Formula	Space group	Case	Functional	Remark	Result	expt.
half-Heusler HfPtPb	F-43m, no. 216	-	HSE06	-	longitudinal wave velocity of the polycrystalline aggregate 3.964 km/s; aggregate shear-wave velocity VS 2.104 km/s; Debye temperature from elastic constants 250.2 K	-
U2Ta	I4/mmm, no. 139	-	MACE-MPA-0 (machine-learned potential)	-	formation enthalpy 0.19 eV/atom	-
Sr3PtAl2InSn2	Amm2, no. 38	-	LAK	doubtful: it includes the strain energy of another functional's geometry	formation enthalpy -0.56 eV/atom	-
ordered AlSb0.25As0.75	Amm2, no. 38	-	PBEsol	-	bulk elastic modulus 66 GPa	-
Mg7S5Se2	R-3m, no. 166	(0001) biaxial strain, ε∥ = -2.4%, ε⊥ = 0	TASK	-	computed bandgap energy 3.97 eV	-
HfMnAu6	C2/m, no. 12	+2.4% strain applied along the [010] axis	HSE06	-	density of states within about 0.2 eV of the Fermi energy 0.276 states/eV per atom; electron spin polarization in an energy window around EF 1.67 %; largest single-site spin moment (m_max) 4.613 Bohr magnetons; E_strain 2.126 meV per atom; uniaxial normal stress (compression negative) 1.619 GPa	-
Co4InNi	P-6m2, no. 187	-	r2SCAN+rVV10	without LO-TO splitting	ω_max(Γ) 308 cm^-1	-
Pd6AuCu2Sn3	Pmmm	-	PBEsol	-	wavenumber of the lowest-lying optical phonon at the Brillouin zone centre (negative if imaginary) 54.37 cm^-1	-
Li2CdSiSe3Te	Cm, no. 8	-	MACE-MPA-0 (machine-learned potential)	without LO-TO splitting	ω_max(Γ) 380 cm^-1	-
Sr3MgFe2O9	P-3m1, no. 164	(0001) biaxial strain, ε∥ = -4.5%, ε⊥ = 0	r2SCAN	-	directionally averaged hole effective mass (harmonic mean) 1.149 m_0; largest single-site spin moment (m_max) 2.375 Bohr magnetons; E_strain 63.62 meV per atom; avg. in-plane stress (+ = tension) -21.99 GPa	-
Hf2NbGa2	P4/mbm, no. 127	-	BLYP	doubtful: it includes the strain energy of another functional's geometry	formation enthalpy -0.29 eV/atom	-
Ti5MoCu2	I4/mmm, no. 139	-	MACE-MPA-0 (machine-learned potential)	-	volume per atom 15.6 Å³/atom	-
rutile-type palladium(II) fluoride	-	initial symmetry Pnnm	LDA	-	formation enthalpy -1.16 eV/atom	formation enthalpy = -495 kJ/mol, or -1.71 eV per atom (at 298 K, by solution calorimetry)
MgPd5Sn	P4/mmm, no. 123	-	LAK	-	formation enthalpy -0.41 eV/atom	-
MgMnSe2	P4/mmm	-	PBEsol	not the ground state	magnetization M 1.18 μB/atom	-
C6H4ClNO	P2_1, no. 4	biaxial ε∥ = +2%, (100) plane	r2SCAN+D3(BJ)	-	unit cell dimension a 7.118 Å; b 3.811 Å; unit-cell parameter c 11.63 Å; crystal density 1.524 g/cc; mean nearest-neighbour (NN) spacing 1.201 Å; distance from nitrogen to the closest atom in its first coordination shell 1.220 Å	-
InHfTi2N4	P2/m, no. 10	under +6.75% shear between [001] and [010]	LDA	-	density of states within about 0.2 eV of the Fermi energy 0.481 states/eV per atom	-
C17H22B10	P-1, no. 2	at 1.5 GPa	r2SCAN+D3(BJ)	-	directionally averaged hole effective mass (harmonic mean) 3.278 m_0	-
Ba2Fe3O5	Immm, no. 71	-	PBEsol	-	volume per atom 13.5 Å³/atom	-
BaSrYTaO6	I-4, no. 82	-	LAK	-	computed minimum direct band gap 4.544 eV	-
Cd4SnSe5	I4/mmm, no. 139	+0.75% strain applied along the [110] axis	BEEF-vdW	-	density of states within about 0.2 eV of the Fermi energy 0.154 states/eV per atom; E_strain 0.225 meV per atom; uniaxial normal stress (compression negative) 0.519 GPa	-
TlHF2	R-3m, no. 166	-	r2SCAN	-	effective mass of electrons 0.58 m_0	-
Ag2ScInS4	P222_1, no. 17	-	HSE06	-	computed bandgap energy 2.44 eV	-
ordered Mg0.5Zn0.25Cd0.25O	P1, no. 1	ordered Cm structure	r2SCAN	-	median optical transition energy 9.217 eV; energy per atom referenced to the C2/m atomic arrangement 3.841 meV per atom	-
FeCoNi4	P2_1/m, no. 11	-	BEEF-vdW	-	density of states within about 0.4 eV of the Fermi energy 1.073 states/eV per atom; electron spin polarization in an energy window around EF -62.71 %; largest single-site spin moment (m_max) 2.751 Bohr magnetons	-
TaCo5Al4	P4/mmm, no. 123	at 3 GPa	PBEsol	-	volume per atom 11.6 Å³/atom	-
Ba5SnS6	C2/m	-3% biaxial strain in the (100) plane	r2SCAN	-	avg. in-plane stress (+ = tension) -2.245 GPa	-
ZnIn2S2TeSe	P1	-	LAK	doubtful: it includes the strain energy of another functional's geometry	formation enthalpy -0.79 eV/atom	-
ZrMoSi	Pnma, no. 62	biaxial ε∥ = +0.75%, (001) plane	PET-OMat-S (machine-learned potential)	-	E_strain 2.015 meV per atom; avg. in-plane stress (+ = tension) 2.533 GPa	-
K3Na2AuO2Te	P-4m2, no. 115	biaxial ε∥ = +1%, (001) plane	PBEsol	-	directionally averaged hole effective mass (harmonic mean) 1.411 m_0; E_strain 0.766 meV per atom; avg. in-plane stress (+ = tension) 0.517 GPa	-
ordered ZnSn0.5Ge0.5As2	Aem2, no. 39	-	PET-OMat-S (machine-learned potential)	-	formation enthalpy -0.14 eV/atom	-
TaCoPtAl	F-43m	-	MACE-MPA-0 (machine-learned potential)	-	volume per atom 14.6 Å³/atom	-